DFT results

ZnY₂GeN₄ in I4̄2m | PBEsol | bulk modulus: 127 GPa
Ti3Ru2Al in P4/mmm | vdW-DF-cx | computed band gap: 0.00 eV
C₁₈H₄I₄N₄S₄ in P1̄, at 6 GPa | rVV10 | volume: 12.8 Å³ per atom
Hf₂ZrN in Cmmm | PET-MAD-S 1.6 (machine-learned potential) (remark: without LO-TO splitting) | highest zone-center phonon frequency: 574 cm⁻¹
BaNiSe₂O₈ in R3̄ | HSE06 | largest spin moment on one atom: 1.753 μB
kesterite-type copper zinc silicon sulfide | PET-OMat-S (machine-learned potential) | volume: 18.3 Å³ per atom [experimental value: Cu2ZnSiS4 (Pmn21): volume = 18.26 Å³/atom (296 K, diffraction)]
BaHfAs₂O₈ in P3̄m1 | MACE-MPA-0+D3(BJ) (machine-learned potential) | volume: 16.5 Å³ per atom
BeAu₂GeSe₄ in Ama2 | MACE-MPA-0 (machine-learned potential) | formation energy: -0.17 eV per atom
Rh₄Au₂Ni₅ in P1̄ | MACE-MPA-0 (machine-learned potential) | volume: 13.5 Å³ per atom
Mn₂Al₂Si in P3̄m1 | PBEsol+DMFT | largest lasting moment of a d shell in the paramagnet: 1.572 μB | largest instantaneous moment of a d shell: 2.408 μB | mass enhancement of the quasiparticles: 3.273
K2SrCd2Te4 in C2/m, -2.4% biaxial strain in the (010) plane, other dimensions held | r²SCAN | mean electron effective mass: 0.25 electron masses
C₂₀H₁₄N₄ in P1̄, at 3 GPa | r2SCAN+D3(BJ) | mean electron effective mass: 1.63 electron masses
In₂PbMnCl₆ in R3̄ | r²SCAN | hole mass (harmonic mean over directions): 0.671 m_e | largest spin moment on one atom: 4.506 μB
Ta₂CrGe₃C₆ in P3m1 | HISS | volume: 12.5 Å³ per atom
Pt₅Cu in Cmmm | SevenNet-l3i5 (machine-learned potential) | lowest optical phonon at the zone centre (negative if imaginary): 93.69 cm⁻¹
SnZrSe₂Te₂ in C2/m | r2SCAN+D3(BJ) (remark: doubtful: it relaxed to a cell whose proportions differ from the given one's by over 8%) | volume: 29.7 Å³ per atom
ordered In₀.₈Al₀.₂P₀.₆Sb₀.₂As₀.₂ in Cc, P1 order with 100% unlike pairs | r2SCANh | computed band gap: 1.30 eV
C₁₂H₁₂Se₄ in C2/m, at 4.5 GPa | r2SCAN+D3(BJ) | mean electron effective mass: 0.80 electron masses
AgSbS2 in P4mm | MACE-MPA-0 (machine-learned potential) | formation energy: -0.14 eV per atom [experimental value: AgSbS2 (phase not stated): formation enthalpy = -103 kJ/mol (298 K, EMF)]
β-beryllia, -3% uniaxial strain along [100] | HSE06+BSE | binding energy of the lowest direct exciton: 0.687 eV | energy of the lowest bright exciton: 8.592 eV | refractive index at 589 nm with excitons: 1.754 [experimental value: unstrained BeO (phase not stated): refractive index = 1.73 (at 589 nm, single value); unstrained BeO (wurtzite, P63mc): exciton binding energy = 175 meV]
RhCo₂Ru₂Al₅ in P4/mmm | HSE06 | bulk modulus: 211 GPa
Li₄Sr₄Bi₃Sb in I4mm, -0.75% uniaxial strain along [100] | HSE06 | lattice constant c: 15.06 Å | density: 5.423 g/cm³ | mean distance to the nearest neighbour: 3.069 Å | shortest distance from Sb to its first shell of neighbours: 2.890 Å | longest distance from Sb to its first shell of neighbours: 2.890 Å | mean transverse strain: 0.195 %
BaInCuS₃ in Cmcm | WC | median energy of the optical transitions: 4.312 eV
GeAs₂Te₄ in R3̄m, +1% uniaxial strain along [11-20] | rev-vdW-DF2 | energy relative to the unstrained cell: 0.582 meV/atom | uniaxial stress, positive in tension: 0.680 GPa